| compound | space group | system | theory | remark | calculated band gap [eV] | measured |
|---|---|---|---|---|---|---|
| monoclinic Li3AlGa2S6 (lithium aluminum gallium sulfide) | C2 | freestanding sheet, 2 layers | HSE06@PBE | - | 3.3 | - |
| Nb2C (niobium carbide) | - | (10-10) slab, about 11 Å thick, with W for the outermost Nb | GGA-PBEsol | - | 0.0 | - |
| rhombohedral GeBi2Te4 | R3m | freestanding sheet, 2 layers | r2SCAN+rVV10 | doubtful: so small a gap may close between the k-points | 0.0 | bulk GeBi2Te4 (R-3m): band gap 0.2 eV (0 K) |
| rhombohedral ordered PbSe0.5Te0.5 | R-3m | - | HSE03 | - | 0.7 | PbSe0.5Te0.5 (alloy, Fm-3m): band gap 0.3 eV (300 K, optical gap) |
| LiZnP (lithium zinc phosphide) | - | (110) slab, about 14 Å thick | PW91 | - | 1.1 | - |
| trigonal MoSeTe | P-3m1 | freestanding sheet, 1 layer | PBE0@PBE | - | 2.5 | - |
| orthorhombic intermetallic Ni2CuSn(100) surface | Ama2 | 4.2 Å film | GGA-PBE | - | 0.0 | - |
| beta-ZrNCl | - | freestanding sheet, 2 layers | HSE | - | 2.8 | bulk ZrNCl (R-3m): band gap 2.5 eV |
| trigonal HfSSe | P3m1 | - | LDA | - | 0.4 | - |
| hexagonal ordered Sr0.5Ca0.5Mg2(10-10) surface | P6_3mc | 16.5 Å film | r²SCAN | - | 0.0 | - |
| hexagonal VGeH | P-6m2 | - | GGA-PBEsol | - | 0.0 | - |
| lonsdaleite (C) | - | (10-11) slab, 8.7 Å film, hydrogen-capped | HSE06@PBE | - | 3.2 | C (diamond, Fd-3m): band gap 5.47 eV (undoped) |
| monoclinic ZrSn3S8 (zirconium tin sulfide) | P2/m | - | HSE06@PBE | - | 1.5 | - |
| Li2LuCl5 | I4/m | (100) surface, 8.1 Å film | GGA-PBE | - | 3.7 | - |
| Al2NP | R3m | (11-20) surface, 8.6 Å film | GGA-PBEsol | - | 0.6 | - |
| cubic KNaSbNbO6 | F-43m | - | HSE06@PBE | - | 4.1 | - |
| orthorhombic GeSi2O6 | C222 | - | GGA-PBEsol | - | 4.6 | - |
| orthorhombic Nb2O5 (niobium oxide) | Pmmn | (010) slab, 19.3 Å film | PBE0@PBE | - | 3.9 | Nb2O5 (phase not stated): band gap 3.4 eV (n-type) |
| β-Ge3N4 | P6_3/m | - | HSE06@PBE | - | 3.6 | - |
| alpha-PbO | - | freestanding sheet, 2 layers | PBE0@PBE | - | 3.6 | bulk PbO (tetragonal alpha-PbO, P4/nmm): band gap 1.9 eV (optical measurement) |
| InSe | Pnnm | - | HSEsol | - | 1.5 | InSe (R3m): band gap 1.26 eV (300 K, Photoluminescence) |
| monoclinic CsInTe3 (cesium indium telluride) | P2_1/c | (010) slab, 19.9 Å film | GGA-PBE | - | 1.1 | - |
| monoclinic LaLuO3 (lanthanum lutetium oxide) | P2_1/m | - | HSE06@PBE | - | 5.9 | LaLuO3 (Pnma): optical gap 5.6 eV (at an unstated temperature, on a single crystal) |
| MgZnO2 | P-4m2 | - | GW (G₀W₀@PBEsol) | - | 3.6 | Mg0.5Zn0.5O (alloy): band gap 4.5 eV (film) |
| trigonal AlGaAsP | P3m1 | - | PBEsol0 | - | 2.6 | - |
| trigonal Ga6AsP2Sb3 | P31m | - | r2SCAN+rVV10 | - | 0.0 | - |
| cubic Zn4Li4As3P | P-43m | - | HSE | - | 1.6 | - |
| cotunnite SrF2(001) surface | - | 11.1 Å film | PBE0@PBE | - | 8.8 | - |
| monoclinic TaMoSe4 (tantalum molybdenum selenide) | Cm | freestanding sheet, 4 layers | PBE+D3(BJ) | - | 0.0 | - |
| monoclinic In2AlP3 (indium aluminum phosphide) | Cc | (010) slab, 10.5 Å film | LDA | - | 1.4 | - |
| monoclinic TaHf2S5Se | Cm | freestanding sheet, 2 layers | PBE+D3(BJ) | - | 0.0 | - |
| monoclinic NiPdSi2 (nickel palladium silicide) | P2_1 | (100) slab, 9.0 Å film | r²SCAN | - | 0.0 | - |